PBEsol gives Ge$_2$ZnS$_2$Te [P3m1] (at the lattice parameters of Ge$_2$SnS$_2$Te) (remark: without LO-TO splitting) an ω$_{max}$(Γ) of 259 cm^-1.
HSE06 gives half-Heusler PdScSb a ΔH$_f$ of -1.28 eV atom⁻¹.
PBEsol gives NbBiO$_4$ [C2/c] ((001)-plane biaxial strain: +2%) a min. optical phonon freq. at Γ (imag. as negative) of 64.69 cm^-1.
r2SCAN predicts that SnSi$_7$ [I-42m] has an a-axis lattice constant of 5.577 angstrom, a unit-cell edge length c of 11.13 angstrom, a ρ of 3.024 g/cc, an average nearest-neighbor distance ⟨d$_{NN}$⟩ of 2.382 angstrom, a shortest bond length from Sn to its first coordination sphere of 2.560 angstrom and a distance from tin to the furthest atom in its first coordination sphere of 2.560 angstrom.
PBEsol predicts that PdBa$_2$Ge [R3m] has an elastic stiffness constant C$_{13}$ of 3.78 GPa, an elastic stiffness constant C$_{33}$ of 16.17 GPa, an elastic stiffness constant C$_{44}$ of 1.49 GPa, a Drude ħω_p (rms average over x, y and z) of 2.235 eV, a Drude plasma frequency for light polarized in the basal plane of 2.588 eV and an ω$_p$ ∥ c of 1.259 eV.
PBEsol gives Ba3OS2 [P-3m1] (+2.4% uniaxial strain along [1-100], other dimensions held) a theoretical E$_g$ of 1.95 eV.
rSCAN predicts that AlCuPtZr [F-43m] has an electronic density of states near the Fermi level (within about 0.2 eV) of 0.339 states/eV per atom and a Fermi velocity averaged over the Fermi surface of 3.855 10⁵ m/s.
r2SCAN gives SnCu$_2$Au [P3m1] (remark: without LO-TO splitting) an ω$_{max}$(Γ) of 216 cm^-1.
rev-vdW-DF2 predicts that Zn$_5$S$_4$Te [I-4m2] has an electron effective mass m* of 0.13 mₑ.
r2SCAN+rVV10 gives Ge₄TeSSe₆ [No. 156] a ΔH$_f$ of -0.14 eV atom⁻¹.
r2SCAN gives Ga$_2$Sr$_3$O$_6$ [I4/mmm] a ΔH$_f$ of -2.65 eV atom⁻¹.
r2SCAN predicts that InAuCa$_2$ [P4/mmm] has a ΔH$_f$ of -0.69 eV atom⁻¹.
HSE06 predicts that Pd3CuAu2In6 [R-3] has a ΔH$_f$ of -0.38 eV atom⁻¹.
r2SCAN+D3(BJ) predicts that HfS$_3$ [P2$_1$/m] (strained +1.8% in shear between [100] and [010]) (remark: without LO-TO splitting) has an ω$_{max}$(Γ) of 534 cm^-1. Experimentally, unstrained HfS3 (P21/m) has a highest zone-centre phonon of 527 cm⁻¹ (298 K, Ag mode, Raman).
G0W0+BSE gives orthorhombic LaYO3 [Pnma] (+2.4% biaxial strain in the (001) plane) (remark: doubtful) an E$_b$^exc of the direct-exciton ground state of 0.708 eV, a first bright exciton energy E$_X$ of 6.538 eV and a n(589 nm) with excitonic effects of 2.020.
revPBE0 predicts that GaO [Imm2] (uniaxial [010] strain of +1%) has a theoretical lowest direct band-gap energy E$_{dir}$ of 3.563 eV.
r2SCAN+D3(BJ) predicts that Mo$_3$NbS$_4$Se$_2$Te$_2$ [P3m1] has a min. optical phonon freq. at Γ (imag. as negative) of 16.51 cm^-1.
HSE06 gives In₂GaAlSb₂As₂ [P1] an average distance d$_{avg}$ from Sb to the 4 nearest atoms of 2.735 angstrom.
SCAN predicts that CaAs$_2$ [P2$_1$/m] (remark: doubtful: it includes the strain energy of another functional's geometry) has a ΔH$_f$ of -0.84 eV atom⁻¹.
r2SCAN gives CdLiPS$_4$ [I-4] (at the lattice parameters of LiCdPSe$_4$) a static dielectric constant κ of 8.6.
SevenNet-l3i5 (machine-learned potential) gives Rb$_3$KBr$_2$Cl$_2$F$_4$ [Amm2] a G$_{VRH}$ of 5.25 GPa, a Young's modulus (Voigt–Reuss–Hill average) of 13.92 GPa, a highest phonon frequency at q = 0 for the cell used in the calculation of 327.1 cm^-1, an enthalpy of mixing ΔH$_{mix}$ from the Amm2 end members KRb$_3$Cl$_4$F$_4$ and KRb$_3$Br$_4$F$_4$ of -9.411 meV per atom, a ν (Hill average) of 0.327 and a polycrystalline longitudinal sound velocity of 2.595 km/s.
MACE-MPA-0 (machine-learned potential) predicts that Sn$_2$ZnCdAs$_4$ [I-4] (pressurized to 4.5 GPa) (remark: without LO-TO splitting) has an ω$_{max}$(Γ) of 247 cm^-1.
PBEsol predicts that Al$_4$ScN$_5$ [I-4m2] has an incompressibility of 188 GPa.
LDA predicts that SnRh$_2$Y [I4/mmm] has a ΔH$_f$ of -0.81 eV atom⁻¹.
PET-OMat-S (machine-learned potential) predicts that YLa$_3$S$_8$ [P1] has a mean atomic volume of 25.7 Å3/atom.
r2SCAN gives Pt$_3$Fe$_3$Sb$_2$As [P-6] (remark: without LO-TO splitting) an ω$_{max}$(Γ) of 235 cm^-1.
WC gives WC-type MoN [P-6m2] a mean atomic volume of 10.0 Å3/atom. In experiments on MoN (P63mc), the volume is 10.01 Å³/atom (diffraction).
PBEsol gives Cs2CaMgBi2 [P-4m2] an electron effective mass m* of 0.11 mₑ.
rev-vdW-DF2 gives WTa$_2$TiN$_4$ [P3m1] a ΔH$_f$ of -1.22 eV atom⁻¹.
PET-MAD-S 1.6 (machine-learned potential) predicts that InTi$_3$C$_2$ MAX phase has a mean atomic volume of 13.5 Å3/atom.
PET-OMat-S (machine-learned potential) predicts that In$_4$BAs$_3$Sb$_2$ [Cm] has an incompressibility of 50 GPa.
LDA predicts that CsRbK2Zn2O4 [Amm2] has a mean atomic volume of 21.2 Å3/atom.